Computed values

At the DFT (r2SCAN) level, Pb₂GeSiS₈ (space group C2/m) shows a theoretical density of 4.822 g/cm³, an average nearest-neighbour interatomic distance of 2.363 Å, a lattice parameter a of 12.46 Å, a b lattice parameter of 7.351 Å, a c of 5.817 Å and an angle β between the conventional lattice vectors a and c of 93.95 °. According to MS-PBEl, Zr₂Nb₂VN₅ (space group P3m1) has a formation energy from the elements of -1.10 eV/atom. At the optB88-vdW level, Nb₇Cu (space group P4/mmm) shows a volume of 17.6 Å3/atom. At the DFT (r2SCAN) level, monoclinic Y2O3 (space group C2/m) (+2.25% uniaxial strain along [100], other dimensions held) shows a theoretical band gap of 4.55 eV. Experimentally, unstrained Y2O3 (Ia-3) has a band gap of 5.5 eV. According to PET-OMAD-S+D3(BJ) (machine-learned potential), CuC2N3 (space group Cmcm) has a formation energy from the elements of 0.33 eV/atom. According to hybrid DFT (HSE06), Ba₂LaRuO₆ (space group R-3) (under biaxial strain of -1.5% in the (0001) plane) (remark: not the ground state) has a volume of 15.4 Å3/atom. In the lab, unstrained Ba2LaRuO6 (P-1) shows a volume of 15.59 Å³/atom (diffraction). According to RS-DDH, TiGeO₄ (space group F-43m) has a theoretical band gap of 8.21 eV. According to SevenNet-l3i5 (machine-learned potential), Ag₂CuSiS₄ (space group I-4) has an elastic stiffness coefficient c44 of 17.65 GPa, a Poisson's ratio (Voigt–Reuss–Hill average) of 0.405, a longitudinal wave velocity of the polycrystalline aggregate of 4.382 km/s, a v_t (polycrystal) of 1.753 km/s and a θ_D from elastic constants of 215.9 K. At the vdW-DF3-opt2 level, SrCa4O5 (space group C2/m) (remark: doubtful) shows an average electron effective mass of 0.55 mₑ. At the DFT (r2SCAN) level, BaSrMgTeO₆ (space group Cm) (remark: doubtful) shows an ε(0) of 17.1. According to r2SCAN+D3(BJ)-ATM, KBrF (space group I4/mmm) has an average ε_∞ of 2.711, a mean long-wavelength refractive index of 1.647 and an optical anisotropy Δn (n_e − n_o) of 0.410. At the DFT (r2SCAN) level, CsRbBi2S4 (space group C2) shows a lowest zone-center optical phonon frequency (negative if imaginary) of 31.17 cm^-1. At the PBEsol+D3 level, KRb₂P (space group Fm-3m) shows a volume of 32.3 Å3/atom. According to DSH, BaTi₂O₅ (space group Pmmn) has a theoretical band gap of 6.66 eV. Measurements on BaTi2O5 (C2) find a band gap of 3.4 eV (single crystal, optical absorption edge). At the PET-MAD-S 1.6 (machine-learned potential) level, CaLaIn4 (space group Imm2) (-3% uniaxial strain along [100]) shows an energy relative to the unstrained structure of 6.352 meV/atom and a tension-positive uniaxial stress of -2.521 GPa. According to DFT (r2SCAN), Li2PbGeSeS3 (space group Cm) has a maximum phonon frequency at Γ (simulation cell) of 386.5 cm^-1 and an alloy formation enthalpy from the I-42m parent compounds Li₂PbGeSe₄ and Li₂PbGeS₄ of 2.027 meV/atom. According to BLYP, MgY2GeO6 (space group R-3) (remark: doubtful) has a directionally averaged hole effective mass (harmonic mean) of 1.155 mₑ. According to PET-OMat-S (machine-learned potential), LaGe₂NbO₈ (space group I-4m2) has a volume of 13.1 Å3/atom. According to r2SCAN+SOC, W₃TaN₄ (space group Pm) has a DOS within ~0.2 eV of E_F of 0.524 states/eV per atom. At the DFT (r2SCAN) level, KGeP (space group P6₃mc) shows a volume of 25.1 Å3/atom. According to DFT (r2SCAN), PbGeTeO₆ (space group P312) (remark: without LO-TO splitting) has a top zone-centre optical mode of 704 cm^-1. At the r2SCAN+D3(BJ) level, In2Te5 (space group C2/m) (+2.25% uniaxial strain along [010]) shows a volume of 35.0 Å3/atom. As measured, unstrained In2Te5 (C2/c) has a volume of 35.19 Å³/atom (diffraction). According to DFT (PBEsol), CaMgCd₂O₄ (space group Cmmm) has an average electron effective mass of 0.18 mₑ. According to TPSS, PtSBr₂ (space group P2₁/m) has a theoretical band gap of 1.38 eV. According to r2SCAN+rVV10, NiCdGa (space group Amm2) has a theoretical band gap of 0.00 eV. At the hybrid DFT (HSE06) level, HgBe₅S₃Se₃ (space group P3m1) shows a theoretical density of 4.614 g/cm³, an average nearest-neighbour interatomic distance of 2.188 Å, a lattice parameter a of 3.637 Å, a c of 18.18 Å and an avg. NN distance at the Be site (4 neighbors) of 2.203 Å. At the DFT (r2SCAN) level, Ta₄MoW₅ (space group P4/mmm) shows a DOS within ~0.2 eV of E_F of 0.533 states/eV per atom. At the DFT (PBEsol) level, Al₄PAsSb₂ (space group I-4) (remark: doubtful) shows an ε(0) of 12.5. According to r2SCAN+D3(BJ), GaAlSeS (space group P3m1) (under biaxial strain of -1% in the (0001) plane) has a theoretical lowest direct bandgap of 2.611 eV. According to PET-MAD-S 1.6+D3(BJ) (machine-learned potential), La₄Se₃SAt₄ (space group Cm) has a volume of 38.0 Å3/atom. At the MS-PBEl level, Sr2SeF2 (space group I4/mmm) (remark: doubtful) shows an average electron effective mass of 0.61 mₑ. At the PET-OMAD-S (machine-learned potential) level, PdAg (space group Fd-3m) shows a volume of 15.5 Å3/atom.